- Al2MgO4 [R3m]: GAM ΔEf -2.36 eV/atom [lab value: Al2MgO4 (Fd-3m): formation enthalpy -3.404 eV/atom (298 K, NIST-JANAF thermochemical tables)]